HSE run on HfNH (R-3m, No. 166) finished: theoretical minimum direct energy gap = 3.01 eV
r²SCAN run on Na3ErCl6 (P-3c1) finished: average volume per atom = 25 Å3/atom; vs observed: Na3ErCl6 (P21/c): volume = 25.21 Å³/atom (diffraction)